Crystal  Symmetry  Case  Method  Remark  Result  lab value
SbGa4AlN6  P3m1  -  PBE  -  density 5.657 g/cm3; mean nearest-neighbour distance 1.975 angstrom; cell length a 3.225 angstrom; c 16.68 angstrom; Sb-site bond length averaged over the 4 nearest neighbours 2.311 angstrom  -
NbP  P63/mmc  started as NiAs type  PBE  -  density 6.450 g/cm3; mean nearest-neighbour distance 2.545 angstrom; cell length a 3.311 angstrom; c 6.720 angstrom; minimum distance from Nb to any other atom 2.545 angstrom  NbP (tetragonal, I41md): density = 6.5 g/cm³ (298 K)
BiPb6Na2SbO12  R-3  -  PBE  -  density 8.415 g/cm3; mean nearest-neighbour distance 2.200 angstrom; cell length a 10.26 angstrom; c 11.77 angstrom; Pb-site bond length averaged over the 8 nearest neighbours 2.810 angstrom  -
BiCuPCl  P3m1  -  PBE+D3(BJ)  -  density 6.672 g/cm3; mean nearest-neighbour distance 2.587 angstrom; cell length a 3.813 angstrom; c 6.700 angstrom; Bi-site bond length averaged over the 4 nearest neighbours 2.757 angstrom  -
RbF  P63/mmc  -  PBE  -  density 3.043 g/cm3; mean nearest-neighbour distance 2.775 angstrom; cell length a 4.806 angstrom; c 5.699 angstrom; minimum distance from Rb to any other atom 2.775 angstrom  RbF (rock salt, Fm-3m): density = 3.843 g/cm³ (polycrystal)
ScTiCN  R3m  -  PBE  -  density 4.528 g/cm3; mean nearest-neighbour distance 2.181 angstrom; cell length a 3.124 angstrom; c 15.47 angstrom; Sc-site bond length averaged over the 6 nearest neighbours 2.268 angstrom  -
BiCr2  I4/mmm  -  PBEsol  doubtful  density 10.47 g/cm3; mean nearest-neighbour distance 2.595 angstrom; cell length a 3.021 angstrom; c 10.88 angstrom; Bi-site bond length averaged over the 14 nearest neighbours 3.077 angstrom  -
B2 TaRu  Pm-3m  -  PBEsol  -  density 15.15 g/cm3; mean nearest-neighbour distance 2.718 angstrom; cell length a 3.138 angstrom; Ta-site bond length averaged over the 8 nearest neighbours 2.718 angstrom  a = 3.187 Å (diffraction); TaRu (L1_0, P4/mmm): density = 14.83 g/cm³
Zn3Cd3STe5  P3m1  -  r2SCAN  -  density 5.521 g/cm3; mean nearest-neighbour distance 2.645 angstrom; cell length a 4.386 angstrom; Cd-site bond length averaged over the 4 nearest neighbours 2.731 angstrom  -
L1₁-ordered PtCu  -  -  PBEsol  -  density 16.02 g/cm3; mean nearest-neighbour distance 2.631 angstrom; cell length a 2.704 angstrom; c 12.71 angstrom; Cu-site bond length averaged over the 12 nearest neighbours 2.667 angstrom  a = 2.7, c = 12.9 Å (L1_1 (rhombohedral, ordered)); PtCu (rhombohedral mineral, R-3m): density = 15.63 g/cm³ (calculated from X-ray cell)
Ga3InAlN5  Cm  -  r2SCAN  -  density 6.668 g/cm3; mean nearest-neighbour distance 1.998 angstrom; cell length a 10.04 angstrom; b-axis lattice constant 2.896 angstrom; c 7.665 angstrom; cell angle beta (conventional cell) 109.8 degrees  -
Nb2Hf7  P-6m2  -  PBE  -  density 12.32 g/cm3; mean nearest-neighbour distance 2.917 angstrom; cell length a 4.944 angstrom; c 9.140 angstrom; avg. 1NN shell distance (Hf site) 3.153 angstrom  -
TaO2Cl  P4/mmm  -  r2SCAN  -  density 5.570 g/cm3; mean nearest-neighbour distance 2.069 angstrom; cell length a 3.858 angstrom; c 4.976 angstrom; Cl-site bond length averaged over the 2 nearest neighbours 2.488 angstrom  -
SnZnAs2  R3m  -  PBEsol  -  density 5.543 g/cm3; mean nearest-neighbour distance 2.497 angstrom; cell length a 4.143 angstrom; c 20.19 angstrom; minimum distance from Sn to any other atom 2.579 angstrom  SnZnAs2 (I-42d): density = 5.53 g/cm³ (298 K, pycnometry)
ZnSO4  F-43m  -  PBEsol  -  density 2.270 g/cm3; mean nearest-neighbour distance 1.541 angstrom; cell length a 7.788 angstrom; S-site bond length averaged over the 4 nearest neighbours 1.468 angstrom  ZnSO4 (orthorhombic, Pnma): density = 3.8 g/cm³ (298 K)
HfSiO4  P-421m  -  PBE  -  density 7.284 g/cm3; mean nearest-neighbour distance 1.847 angstrom; cell length a 4.535 angstrom; c 5.997 angstrom; Hf-site bond length averaged over the 6 nearest neighbours 2.072 angstrom  HfSiO4 (hafnon, I41/amd): density = 6.976 g/cm³ (X-ray)
NbAs2  I4/mmm  -  PBE  -  density 7.928 g/cm3; mean nearest-neighbour distance 2.778 angstrom; cell length a 3.442 angstrom; c 8.584 angstrom; As-site bond length averaged over the 10 nearest neighbours 2.836 angstrom  NbAs2 (monoclinic, C2/m): density = 7.41 g/cm³
β-Li3PO4  Pmn21  -  PBE  -  density 2.421 g/cm3; mean nearest-neighbour distance 1.704 angstrom; cell length a 6.148 angstrom; b-axis lattice constant 5.275 angstrom; c 4.898 angstrom; P-site bond length averaged over the 4 nearest neighbours 1.560 angstrom  density = 2.46 g/cm³ (lithiophosphate, measured specific gravity), a = 6.115, b = 5.239, c = 4.855 Å (diffraction, on the paper's own axes)
In2AlNAs2  I-4m2  -  PBE  -  density 5.167 g/cm3; mean nearest-neighbour distance 2.370 angstrom; cell length a 4.001 angstrom; c 16.88 angstrom; N-site bond length averaged over the 4 nearest neighbours 2.285 angstrom  -
antiperovskite La3InN  Pm-3m  -3% biaxial strain in the (001) plane  r2SCAN  -  density 6.975 g/cm3; mean nearest-neighbour distance 2.723 angstrom; shortest bond length from In to its first coordination sphere 3.524 angstrom; largest In–ligand distance in the first coordination shell 3.612 angstrom; ε_zz (z normal to the (001) plane) 1.771 %  unstrained La3InN (cubic, Pm-3m): density = 6.821 g/cm³ (calculated from X-ray lattice parameter)
Bi2Zn3  Pn-3m  -  PBEsol  -  density 7.577 g/cm3; mean nearest-neighbour distance 2.796 angstrom; cell length a 6.457 angstrom; Zn-site bond length averaged over the 4 nearest neighbours 2.796 angstrom  -
TaZrC2  R-3m  -  PBEsol  -  density 10.47 g/cm3; mean nearest-neighbour distance 2.254 angstrom; cell length a 3.209 angstrom; Zr-site bond length averaged over the 6 nearest neighbours 2.313 angstrom  -
ZnMg  R-3m  at 5 GPa  r2SCAN  -  density 4.465 g/cm3; mean nearest-neighbour distance 2.786 angstrom; minimum distance from Zn to any other atom 2.786 angstrom  -
GaSb3N4  P-43m  -  PBE  -  density 5.955 g/cm3; mean nearest-neighbour distance 2.137 angstrom; cell length a 5.154 angstrom; Sb-site bond length averaged over the 4 nearest neighbours 2.304 angstrom  -
BaMgAsF  P4/nmm  -  r2SCAN  -  density 4.584 g/cm3; mean nearest-neighbour distance 2.664 angstrom; cell length a 4.393 angstrom; Mg-site bond length averaged over the 8 nearest neighbours 2.892 angstrom  a = 4.386, c = 9.592 Å (LaOAgS-type (1111) tetragonal, 293 K, powder XRD)
GeSb2S4  I-4m2  -  rev-vdW-DF2  -  density 4.562 g/cm3; mean nearest-neighbour distance 2.706 angstrom; cell length a 5.472 angstrom; c 10.80 angstrom; minimum distance from Ge to any other atom 2.674 angstrom  -
TaW2Si6  C2/m  -  PBE  -  density 9.451 g/cm3; mean nearest-neighbour distance 2.640 angstrom; cell length a 8.604 angstrom; b-axis lattice constant 3.239 angstrom; c 9.762 angstrom; cell angle beta (conventional cell) 112.1 degrees  -
NbAlO4  P-4m2  -  PBEsol  -  density 5.243 g/cm3; mean nearest-neighbour distance 1.900 angstrom; cell length a 3.375 angstrom; c 5.113 angstrom; Al-site bond length averaged over the 4 nearest neighbours 1.900 angstrom  -
ZrSiO4  C2  at 4 GPa  PBEsol  -  density 3.632 g/cm3; mean nearest-neighbour distance 1.700 angstrom; Zr-site bond length averaged over the 4 nearest neighbours 2.012 angstrom  ZrSiO4 (phase not stated) at ambient pressure: density = 4.7 g/cm³
PdCoSi2  P21  -  PBEsol  -  density 7.551 g/cm3; mean nearest-neighbour distance 2.379 angstrom; cell length a 4.590 angstrom; b-axis lattice constant 4.612 angstrom; c 4.604 angstrom; cell angle beta (conventional cell) 91.80 degrees  -
Mo2N  R-3m  -  r2SCAN+D3(BJ)  -  density 9.599 g/cm3; mean nearest-neighbour distance 2.142 angstrom; cell length a 2.874 angstrom; c 14.94 angstrom; Mo-site bond length averaged over the 3 nearest neighbours 2.142 angstrom  Mo2N (cubic, Fm-3m): density = 9.46 g/cm³ (298 K)
SiSn  Pm-3m  -  PBE  -  density 5.636 g/cm3; mean nearest-neighbour distance 3.040 angstrom; cell length a 3.510 angstrom; minimum distance from Sn to any other atom 3.040 angstrom  -